Simulation summary

At the a learned potential, harmonic, on a structure that the potential relaxed and DFT didn't level, Ti$_{4}$GeB$_{4}$N [No. 160] (element: Ge) shows a lowest zone-center optical phonon frequency (MLIP, imaginary shown as negative) of 113 cm^-1, a maximum phonon frequency at Γ from a machine-learned interatomic potential (no NAC) of 919 cm^-1, a lowest phonon frequency at cell-doubling wavevectors from a machine-learning potential (negative if imaginary) of 69 cm^-1, a frequency of the most unstable phonon mode with a machine-learned interatomic potential (negative, or 0 if all modes are stable) of 0 cm^-1, an upper limit of the phonon spectrum predicted by an ML potential of 919 cm^-1 and a first moment of the normalised phonon DOS from a machine-learned potential of 459 cm^-1.

At the a learned potential, harmonic, on a structure that the potential relaxed and DFT didn't level, Sc$_{2}$Mo$_{3}$GeSi$_{3}$ [No. 62] (element: Ge) shows a lowest zone-center optical phonon frequency (MLIP, imaginary shown as negative) of 84 cm^-1, a maximum phonon frequency at Γ from a machine-learned interatomic potential (no NAC) of 439 cm^-1, a lowest phonon frequency at cell-doubling wavevectors from a machine-learning potential (negative if imaginary) of 51 cm^-1, a frequency of the most unstable phonon mode with a machine-learned interatomic potential (negative, or 0 if all modes are stable) of 0 cm^-1, an upper limit of the phonon spectrum predicted by an ML potential of 439 cm^-1 and a first moment of the normalised phonon DOS from a machine-learned potential of 256 cm^-1.

According to a learned potential, harmonic, on a structure that the potential relaxed and DFT didn't, Hf$_{5}$B$_{2}$CTe$_{2}$ [No. 166] has a lowest zone-center optical phonon frequency (MLIP, imaginary shown as negative) of 58 cm^-1, a maximum phonon frequency at Γ from a machine-learned interatomic potential (no NAC) of 562 cm^-1, a lowest phonon frequency at cell-doubling wavevectors from a machine-learning potential (negative if imaginary) of 33 cm^-1, a frequency of the most unstable phonon mode with a machine-learned interatomic potential (negative, or 0 if all modes are stable) of 0 cm^-1, an upper limit of the phonon spectrum predicted by an ML potential of 605 cm^-1 and a first moment of the normalised phonon DOS from a machine-learned potential of 253 cm^-1.

At the a learned potential, harmonic, on a structure that the potential relaxed and DFT didn't level, cobalt monogermanide [No. 189] shows a lowest zone-center optical phonon frequency (MLIP, imaginary shown as negative) of 145 cm^-1, a maximum phonon frequency at Γ from a machine-learned interatomic potential (no NAC) of 369 cm^-1, a lowest phonon frequency at cell-doubling wavevectors from a machine-learning potential (negative if imaginary) of 53 cm^-1, a frequency of the most unstable phonon mode with a machine-learned interatomic potential (negative, or 0 if all modes are stable) of 0 cm^-1, an upper limit of the phonon spectrum predicted by an ML potential of 395 cm^-1 and a first moment of the normalised phonon DOS from a machine-learned potential of 203 cm^-1.

At the a learned potential, harmonic, on a structure that the potential relaxed and DFT didn't level, Ag$_{3}$CuZnBeSi$_{2}$Se$_{7}$S [No. 1] shows a lowest zone-center optical phonon frequency (MLIP, imaginary shown as negative) of 29 cm^-1, a maximum phonon frequency at Γ from a machine-learned interatomic potential (no NAC) of 501 cm^-1, a lowest phonon frequency at cell-doubling wavevectors from a machine-learning potential (negative if imaginary) of 23 cm^-1, a frequency of the most unstable phonon mode with a machine-learned interatomic potential (negative, or 0 if all modes are stable) of 0 cm^-1, an upper limit of the phonon spectrum predicted by an ML potential of 517 cm^-1 and a first moment of the normalised phonon DOS from a machine-learned potential of 194 cm^-1.

At the a learned potential, harmonic, on a structure that the potential relaxed and DFT didn't level, CuTiO3 [P-1] shows a lowest zone-center optical phonon frequency (MLIP, imaginary shown as negative) of 133 cm^-1, a maximum phonon frequency at Γ from a machine-learned interatomic potential (no NAC) of 754 cm^-1, a lowest phonon frequency at cell-doubling wavevectors from a machine-learning potential (negative if imaginary) of 87 cm^-1, a frequency of the most unstable phonon mode with a machine-learned interatomic potential (negative, or 0 if all modes are stable) of 0 cm^-1, an upper limit of the phonon spectrum predicted by an ML potential of 829 cm^-1 and a first moment of the normalised phonon DOS from a machine-learned potential of 379 cm^-1.

According to a learned potential, harmonic, on a structure that the potential relaxed and DFT didn't, the copper tantalum molybdenum oxide CuTaMoO$_{6}$ [No. 1] has a lowest zone-center optical phonon frequency (MLIP, imaginary shown as negative) of 53 cm^-1, a maximum phonon frequency at Γ from a machine-learned interatomic potential (no NAC) of 970 cm^-1, a lowest phonon frequency at cell-doubling wavevectors from a machine-learning potential (negative if imaginary) of 44 cm^-1, a frequency of the most unstable phonon mode with a machine-learned interatomic potential (negative, or 0 if all modes are stable) of 0 cm^-1, an upper limit of the phonon spectrum predicted by an ML potential of 972 cm^-1 and a first moment of the normalised phonon DOS from a machine-learned potential of 358 cm^-1.

According to a learned potential, harmonic, on a structure that the potential relaxed and DFT didn't, PbLaNiNbO$_{6}$ [No. 2] has a lowest zone-center optical phonon frequency (MLIP, imaginary shown as negative) of 16 cm^-1, a maximum phonon frequency at Γ from a machine-learned interatomic potential (no NAC) of 771 cm^-1, a lowest phonon frequency at cell-doubling wavevectors from a machine-learning potential (negative if imaginary) of 22 cm^-1, a frequency of the most unstable phonon mode with a machine-learned interatomic potential (negative, or 0 if all modes are stable) of 0 cm^-1, an upper limit of the phonon spectrum predicted by an ML potential of 774 cm^-1 and a first moment of the normalised phonon DOS from a machine-learned potential of 302 cm^-1.

According to a learned potential, harmonic, on a structure that the potential relaxed and DFT didn't, the copper magnesium titanium oxide Cu$_{2}$MgTiO$_{4}$ [No. 12] has a lowest zone-center optical phonon frequency (MLIP, imaginary shown as negative) of 92 cm^-1, a maximum phonon frequency at Γ from a machine-learned interatomic potential (no NAC) of 747 cm^-1, a lowest phonon frequency at cell-doubling wavevectors from a machine-learning potential (negative if imaginary) of -41 cm^-1, a frequency of the most unstable phonon mode with a machine-learned interatomic potential (negative, or 0 if all modes are stable) of -41 cm^-1 and an upper limit of the phonon spectrum predicted by an ML potential of 810 cm^-1.

At the a learned potential, harmonic, on a structure that the potential relaxed and DFT didn't level, the hafnium tantalum tungsten boride HfTa$_{2}$W$_{2}$B$_{12}$ [No. 166] shows a lowest zone-center optical phonon frequency (MLIP, imaginary shown as negative) of 150 cm^-1, a maximum phonon frequency at Γ from a machine-learned interatomic potential (no NAC) of 916 cm^-1, a lowest phonon frequency at cell-doubling wavevectors from a machine-learning potential (negative if imaginary) of 99 cm^-1, a frequency of the most unstable phonon mode with a machine-learned interatomic potential (negative, or 0 if all modes are stable) of 0 cm^-1, an upper limit of the phonon spectrum predicted by an ML potential of 926 cm^-1 and a first moment of the normalised phonon DOS from a machine-learned potential of 507 cm^-1.

According to a learned potential, harmonic, on a structure that the potential relaxed and DFT didn't, ordered Hf$_{0.25}$Zr$_{0.5}$Ti$_{0.25}$Pt [No. 8] has a lowest zone-center optical phonon frequency (MLIP, imaginary shown as negative) of -11 cm^-1, a maximum phonon frequency at Γ from a machine-learned interatomic potential (no NAC) of 233 cm^-1, a lowest phonon frequency at cell-doubling wavevectors from a machine-learning potential (negative if imaginary) of -14 cm^-1, a frequency of the most unstable phonon mode with a machine-learned interatomic potential (negative, or 0 if all modes are stable) of -15 cm^-1 and an upper limit of the phonon spectrum predicted by an ML potential of 246 cm^-1.

At the a learned potential, harmonic, on a structure that the potential relaxed and DFT didn't level, La$_{2}$Lu$_{5}$Pd$_{4}$ intermetallic [No. 139] (element: La) shows a lowest zone-center optical phonon frequency (MLIP, imaginary shown as negative) of 27 cm^-1, a maximum phonon frequency at Γ from a machine-learned interatomic potential (no NAC) of 138 cm^-1, a lowest phonon frequency at cell-doubling wavevectors from a machine-learning potential (negative if imaginary) of 13 cm^-1, a frequency of the most unstable phonon mode with a machine-learned interatomic potential (negative, or 0 if all modes are stable) of 0 cm^-1, an upper limit of the phonon spectrum predicted by an ML potential of 139 cm^-1 and a first moment of the normalised phonon DOS from a machine-learned potential of 84 cm^-1.

According to a learned potential, harmonic, on a structure that the potential relaxed and DFT didn't, La$_{2}$YTa$_{2}$NbO$_{12}$ [No. 15] has a lowest zone-center optical phonon frequency (MLIP, imaginary shown as negative) of 82 cm^-1, a maximum phonon frequency at Γ from a machine-learned interatomic potential (no NAC) of 817 cm^-1, a lowest phonon frequency at cell-doubling wavevectors from a machine-learning potential (negative if imaginary) of 45 cm^-1, a frequency of the most unstable phonon mode with a machine-learned interatomic potential (negative, or 0 if all modes are stable) of 0 cm^-1, an upper limit of the phonon spectrum predicted by an ML potential of 869 cm^-1 and a first moment of the normalised phonon DOS from a machine-learned potential of 359 cm^-1.

At the a learned potential, harmonic, on a structure that the potential relaxed and DFT didn't level, orthorhombic Hf2OsBeB [Pmc2_1, #26] shows a lowest zone-center optical phonon frequency (MLIP, imaginary shown as negative) of 88 cm^-1, a maximum phonon frequency at Γ from a machine-learned interatomic potential (no NAC) of 629 cm^-1, a lowest phonon frequency at cell-doubling wavevectors from a machine-learning potential (negative if imaginary) of 79 cm^-1, a frequency of the most unstable phonon mode with a machine-learned interatomic potential (negative, or 0 if all modes are stable) of 0 cm^-1, an upper limit of the phonon spectrum predicted by an ML potential of 636 cm^-1 and a first moment of the normalised phonon DOS from a machine-learned potential of 299 cm^-1.

According to a learned potential, harmonic, on a structure that the potential relaxed and DFT didn't, the zirconium tantalum sulfide ZrTa$_{2}$S$_{6}$ [No. 162] has a lowest zone-center optical phonon frequency (MLIP, imaginary shown as negative) of 79 cm^-1, a maximum phonon frequency at Γ from a machine-learned interatomic potential (no NAC) of 374 cm^-1, a lowest phonon frequency at cell-doubling wavevectors from a machine-learning potential (negative if imaginary) of 30 cm^-1, a frequency of the most unstable phonon mode with a machine-learned interatomic potential (negative, or 0 if all modes are stable) of 0 cm^-1, an upper limit of the phonon spectrum predicted by an ML potential of 388 cm^-1 and a first moment of the normalised phonon DOS from a machine-learned potential of 225 cm^-1.

At the a learned potential, harmonic, on a structure that the potential relaxed and DFT didn't level, NaLi7Be4F16 [P2/m] (element: Li) shows a lowest zone-center optical phonon frequency (MLIP, imaginary shown as negative) of 78 cm^-1, a maximum phonon frequency at Γ from a machine-learned interatomic potential (no NAC) of 944 cm^-1, a lowest phonon frequency at cell-doubling wavevectors from a machine-learning potential (negative if imaginary) of 56 cm^-1, a frequency of the most unstable phonon mode with a machine-learned interatomic potential (negative, or 0 if all modes are stable) of 0 cm^-1, an upper limit of the phonon spectrum predicted by an ML potential of 985 cm^-1 and a first moment of the normalised phonon DOS from a machine-learned potential of 381 cm^-1.

At the a learned potential, harmonic, on a structure that the potential relaxed and DFT didn't level, K$_{2}$GeCl$_{4}$ [No. 62] shows a lowest zone-center optical phonon frequency (MLIP, imaginary shown as negative) of -34 cm^-1, a maximum phonon frequency at Γ from a machine-learned interatomic potential (no NAC) of 323 cm^-1, a lowest phonon frequency at cell-doubling wavevectors from a machine-learning potential (negative if imaginary) of -33 cm^-1, a frequency of the most unstable phonon mode with a machine-learned interatomic potential (negative, or 0 if all modes are stable) of -34 cm^-1 and an upper limit of the phonon spectrum predicted by an ML potential of 323 cm^-1.

At the a learned potential, harmonic, on a structure that the potential relaxed and DFT didn't level, nickel pyrophosphate [No. 43] shows a lowest zone-center optical phonon frequency (MLIP, imaginary shown as negative) of 39 cm^-1, a maximum phonon frequency at Γ from a machine-learned interatomic potential (no NAC) of 1192 cm^-1, a lowest phonon frequency at cell-doubling wavevectors from a machine-learning potential (negative if imaginary) of 41 cm^-1 and an upper limit of the phonon spectrum predicted by an ML potential of 1248 cm^-1.

According to a learned potential, harmonic, on a structure that the potential relaxed and DFT didn't, iron(II) tantalate [No. 136] has a lowest zone-center optical phonon frequency (MLIP, imaginary shown as negative) of 23 cm^-1, a maximum phonon frequency at Γ from a machine-learned interatomic potential (no NAC) of 898 cm^-1, a lowest phonon frequency at cell-doubling wavevectors from a machine-learning potential (negative if imaginary) of 11 cm^-1, a frequency of the most unstable phonon mode with a machine-learned interatomic potential (negative, or 0 if all modes are stable) of 0 cm^-1, an upper limit of the phonon spectrum predicted by an ML potential of 900 cm^-1 and a first moment of the normalised phonon DOS from a machine-learned potential of 362 cm^-1.

At the a learned potential, harmonic, on a structure that the potential relaxed and DFT didn't level, the strontium nickel antimonide SrNi$_{3}$Sb$_{3}$ [No. 167] (element: Sr) shows a lowest zone-center optical phonon frequency (MLIP, imaginary shown as negative) of 51 cm^-1, a maximum phonon frequency at Γ from a machine-learned interatomic potential (no NAC) of 258 cm^-1, a lowest phonon frequency at cell-doubling wavevectors from a machine-learning potential (negative if imaginary) of 26 cm^-1, a frequency of the most unstable phonon mode with a machine-learned interatomic potential (negative, or 0 if all modes are stable) of 0 cm^-1, an upper limit of the phonon spectrum predicted by an ML potential of 261 cm^-1 and a first moment of the normalised phonon DOS from a machine-learned potential of 136 cm^-1.

According to a learned potential, harmonic, on a structure that the potential relaxed and DFT didn't, Zr$_{2}$Ti$_{2}$Nb$_{5}$Pb intermetallic [No. 123] has a lowest zone-center optical phonon frequency (MLIP, imaginary shown as negative) of 41 cm^-1, a maximum phonon frequency at Γ from a machine-learned interatomic potential (no NAC) of 243 cm^-1, a lowest phonon frequency at cell-doubling wavevectors from a machine-learning potential (negative if imaginary) of -49 cm^-1, a frequency of the most unstable phonon mode with a machine-learned interatomic potential (negative, or 0 if all modes are stable) of -54 cm^-1 and an upper limit of the phonon spectrum predicted by an ML potential of 243 cm^-1.

According to a learned potential, harmonic, on a structure that the potential relaxed and DFT didn't, the sodium magnesium manganese fluoride Na$_{2}$MgMnF$_{6}$ [No. 29] has a lowest zone-center optical phonon frequency (MLIP, imaginary shown as negative) of 59 cm^-1, a maximum phonon frequency at Γ from a machine-learned interatomic potential (no NAC) of 524 cm^-1, a lowest phonon frequency at cell-doubling wavevectors from a machine-learning potential (negative if imaginary) of 45 cm^-1, a frequency of the most unstable phonon mode with a machine-learned interatomic potential (negative, or 0 if all modes are stable) of 0 cm^-1, an upper limit of the phonon spectrum predicted by an ML potential of 546 cm^-1 and a first moment of the normalised phonon DOS from a machine-learned potential of 259 cm^-1.

According to a learned potential, harmonic, on a structure that the potential relaxed and DFT didn't, YCrTeO$_{6}$ [No. 149] has a lowest zone-center optical phonon frequency (MLIP, imaginary shown as negative) of 174 cm^-1, a maximum phonon frequency at Γ from a machine-learned interatomic potential (no NAC) of 740 cm^-1, a lowest phonon frequency at cell-doubling wavevectors from a machine-learning potential (negative if imaginary) of 72 cm^-1, a frequency of the most unstable phonon mode with a machine-learned interatomic potential (negative, or 0 if all modes are stable) of 0 cm^-1, an upper limit of the phonon spectrum predicted by an ML potential of 774 cm^-1 and a first moment of the normalised phonon DOS from a machine-learned potential of 412 cm^-1.

According to a learned potential, harmonic, on a structure that the potential relaxed and DFT didn't, ordered Hf$_{0.5}$ZrTi$_{0.5}$NiPt [No. 8] has a lowest zone-center optical phonon frequency (MLIP, imaginary shown as negative) of -18 cm^-1, a maximum phonon frequency at Γ from a machine-learned interatomic potential (no NAC) of 240 cm^-1, a lowest phonon frequency at cell-doubling wavevectors from a machine-learning potential (negative if imaginary) of -16 cm^-1, a frequency of the most unstable phonon mode with a machine-learned interatomic potential (negative, or 0 if all modes are stable) of -18 cm^-1 and an upper limit of the phonon spectrum predicted by an ML potential of 253 cm^-1.

According to a learned potential, harmonic, on a structure that the potential relaxed and DFT didn't, NaPbMgInSe$_{4}$ [No. 74] has a lowest zone-center optical phonon frequency (MLIP, imaginary shown as negative) of 29 cm^-1, a maximum phonon frequency at Γ from a machine-learned interatomic potential (no NAC) of 240 cm^-1, a lowest phonon frequency at cell-doubling wavevectors from a machine-learning potential (negative if imaginary) of 33 cm^-1, a frequency of the most unstable phonon mode with a machine-learned interatomic potential (negative, or 0 if all modes are stable) of 0 cm^-1, an upper limit of the phonon spectrum predicted by an ML potential of 262 cm^-1 and a first moment of the normalised phonon DOS from a machine-learned potential of 127 cm^-1.

At the a learned potential, harmonic, on a structure that the potential relaxed and DFT didn't level, copper(II) chloride [No. 55] shows a lowest zone-center optical phonon frequency (MLIP, imaginary shown as negative) of -6 cm^-1, a maximum phonon frequency at Γ from a machine-learned interatomic potential (no NAC) of 340 cm^-1, a lowest phonon frequency at cell-doubling wavevectors from a machine-learning potential (negative if imaginary) of -11 cm^-1, a frequency of the most unstable phonon mode with a machine-learned interatomic potential (negative, or 0 if all modes are stable) of -11 cm^-1 and an upper limit of the phonon spectrum predicted by an ML potential of 350 cm^-1.

According to a learned potential, harmonic, on a structure that the potential relaxed and DFT didn't, Ir$_{2}$Pt$_{6}$Si$_{3}$B [No. 8] (element: B) has a lowest zone-center optical phonon frequency (MLIP, imaginary shown as negative) of 48 cm^-1, a maximum phonon frequency at Γ from a machine-learned interatomic potential (no NAC) of 577 cm^-1, a lowest phonon frequency at cell-doubling wavevectors from a machine-learning potential (negative if imaginary) of 26 cm^-1, a frequency of the most unstable phonon mode with a machine-learned interatomic potential (negative, or 0 if all modes are stable) of 0 cm^-1, an upper limit of the phonon spectrum predicted by an ML potential of 621 cm^-1 and a first moment of the normalised phonon DOS from a machine-learned potential of 224 cm^-1.

At the a learned potential, harmonic, on a structure that the potential relaxed and DFT didn't level, ferric oxide [No. 12] shows a lowest zone-center optical phonon frequency (MLIP, imaginary shown as negative) of 108 cm^-1, a maximum phonon frequency at Γ from a machine-learned interatomic potential (no NAC) of 768 cm^-1, a lowest phonon frequency at cell-doubling wavevectors from a machine-learning potential (negative if imaginary) of 59 cm^-1, a frequency of the most unstable phonon mode with a machine-learned interatomic potential (negative, or 0 if all modes are stable) of 0 cm^-1, an upper limit of the phonon spectrum predicted by an ML potential of 787 cm^-1 and a first moment of the normalised phonon DOS from a machine-learned potential of 366 cm^-1. Experimentally, Fe2O3 (corundum-type alpha, R-3c) has a highest zone-centre phonon of 610 cm⁻¹ (powder, Raman spectroscopy).

According to a learned potential, harmonic, on a structure that the potential relaxed and DFT didn't, BNSO$_{5}$F$_{2}$ [No. 1] has a lowest zone-center optical phonon frequency (MLIP, imaginary shown as negative) of 62 cm^-1, a maximum phonon frequency at Γ from a machine-learned interatomic potential (no NAC) of 2395 cm^-1, a lowest phonon frequency at cell-doubling wavevectors from a machine-learning potential (negative if imaginary) of 20 cm^-1, a frequency of the most unstable phonon mode with a machine-learned interatomic potential (negative, or 0 if all modes are stable) of 0 cm^-1, an upper limit of the phonon spectrum predicted by an ML potential of 2398 cm^-1 and a first moment of the normalised phonon DOS from a machine-learned potential of 560 cm^-1.

According to a learned potential, harmonic, on a structure that the potential relaxed and DFT didn't, NaSr$_{2}$GdFe$_{4}$Ti$_{8}$O$_{24}$ [No. 25] has a lowest zone-center optical phonon frequency (MLIP, imaginary shown as negative) of 25 cm^-1, a maximum phonon frequency at Γ from a machine-learned interatomic potential (no NAC) of 802 cm^-1, a lowest phonon frequency at cell-doubling wavevectors from a machine-learning potential (negative if imaginary) of 21 cm^-1, a frequency of the most unstable phonon mode with a machine-learned interatomic potential (negative, or 0 if all modes are stable) of 0 cm^-1, an upper limit of the phonon spectrum predicted by an ML potential of 824 cm^-1 and a first moment of the normalised phonon DOS from a machine-learned potential of 350 cm^-1.

According to a learned potential, harmonic, on a structure that the potential relaxed and DFT didn't, the tantalum tungsten boride Ta$_{2}$W$_{2}$B [No. 63] has a lowest zone-center optical phonon frequency (MLIP, imaginary shown as negative) of 64 cm^-1, a maximum phonon frequency at Γ from a machine-learned interatomic potential (no NAC) of 630 cm^-1, a lowest phonon frequency at cell-doubling wavevectors from a machine-learning potential (negative if imaginary) of 32 cm^-1, a frequency of the most unstable phonon mode with a machine-learned interatomic potential (negative, or 0 if all modes are stable) of 0 cm^-1, an upper limit of the phonon spectrum predicted by an ML potential of 659 cm^-1 and a first moment of the normalised phonon DOS from a machine-learned potential of 246 cm^-1.

According to a learned potential, harmonic, on a structure that the potential relaxed and DFT didn't, CaGeN2 [I-42d] has a lowest zone-center optical phonon frequency (MLIP, imaginary shown as negative) of 144 cm^-1, a maximum phonon frequency at Γ from a machine-learned interatomic potential (no NAC) of 802 cm^-1, a lowest phonon frequency at cell-doubling wavevectors from a machine-learning potential (negative if imaginary) of -45 cm^-1, a frequency of the most unstable phonon mode with a machine-learned interatomic potential (negative, or 0 if all modes are stable) of -45 cm^-1 and an upper limit of the phonon spectrum predicted by an ML potential of 869 cm^-1.